Simulation summary

PrPtPb (F-43m) was studied in DFT (PBEsol), where its V/N equals 26.5 A^3/atom.
Within r2SCAN+U+rVV10, NiRuCl₆ (R3) is found to have a magnetic moment per atom of 0.00 μ_B/atom.
Within DFT (PBEsol), CrBe₄H₄ (I4/mmm) is found to have a V/N of 7.4 A^3/atom.
Within DFT (PBEsol), MgFeGe (P4/nmm) is found to have a max. atomic moment of 1.21 μB, a Js of 0.00 T, a magnitude of the spin polarisation of the Fermi-level density of states of 0.00 % and an energy by which FM order is favored over the best competing order of -35 meV per magnetic atom.
TbInSiO₅ (P2₁/c) was studied in DFT (r2SCAN), where its density equals 6.43 g cm⁻³ and its energy relative to the most stable decomposition products equals 23 meV/atom.
Within DFT (r2SCAN), SrW₂O₇ (P-1) (spin-paired calculation) is found to have a V/N of 14.0 A^3/atom.
HgCd₂O₃ (R-3m) was studied in hybrid DFT (HSE06), where its theoretical min. direct gap equals 1.48 eV and its theoretical energy gap including spin-orbit interaction equals 1.34 eV.
Mn₆AlSi (P4/mmm) was studied in DFT (r2SCAN), where its theoretical bandgap equals 0.00 eV.
Cu₂FeGaS₄ (P222₁) was studied in DFT (r2SCAN), where its max. atomic moment equals 3.41 μB, its Js equals 0.00 T and its energy by which FM order is favored over the best competing order equals -257 meV per magnetic atom.
AcFe2Ge2 (I4/mmm) was studied in DFT (PBEsol), where its shear modulus equals 63 GPa and its modulus of elasticity equals 158 GPa.
Within hybrid DFT (HSE06), ZnMoN₂ (R3m) is found to have a theoretical min. direct gap of 2.73 eV.
Within r2SCAN+rVV10, LaTe3 (Cmcm) (no spin) is found to have an E_f of -1.25 eV per atom.
the (02-21) Y₆ZnGe₂S₁₄ surface (P3) was studied in DFT (r2SCAN), where its surface energy equals 0.66 J m⁻².
Within r2SCAN+U, KCuMnF₆ (P4₂/mmc) is found to have a V/N of 14.0 A^3/atom.
TaMo₄C (P2₁3) was studied in DFT (r2SCAN), where its E_f equals 0.14 eV per atom.
Tl₅Si₂ (Imma) was studied in DFT (r2SCAN), where its E_f equals 0.04 eV per atom.
Within r2SCAN+U, Cu₃V₂O₆ (C2/m) is found to have an E_f of -1.63 eV per atom.
Within r2SCAN+U, ZnNi₃O₄ (Cmmm) is found to have an E_f of -1.32 eV per atom.
MgPd₄Pt₃₅ (I4/m) was studied in DFT (r2SCAN), where its shear modulus equals 64 GPa and its modulus of elasticity equals 178 GPa.
Zn₂InN (Pmc2₁) was studied in DFT (r2SCAN), where its E_f equals 0.00 eV per atom.
Within r2SCAN+U, CuFeNbO₆ (P4₂nm) is found to have a V/N of 10.5 A^3/atom.
In the lab, TiAl3 (I4/mmm) shows a bulk modulus of 97 GPa (ultrasonic pulse echo). D022 TiAl₃ was studied in DFT (r2SCAN), where its incompressibility equals 116 GPa.
HfTi₂Nb₅Se₁₂ (P321) (j: 0.1, double counting: fixed, bands: r2scan, kelvin: 600) was studied in r2SCAN+DMFT at 600 K with J = 0.1 eV and a fixed double counting, paramagnetic, where its paramagnetic DMFT band gap equals 0.0 eV, its largest long-lived local moment of the paramagnet along a single axis from dynamical mean-field theory equals 0.61 μB and its largest equal-time local moment along one axis in DMFT equals 1.59 μB.
Experiment gives Bi2Te3 (R-3m) a smallest direct gap of 0.18 eV. Bi₂Te₃ (C2/m) (spin-paired calculation) was studied in r2SCAN+rVV10, where its theoretical min. direct gap equals 0.86 eV.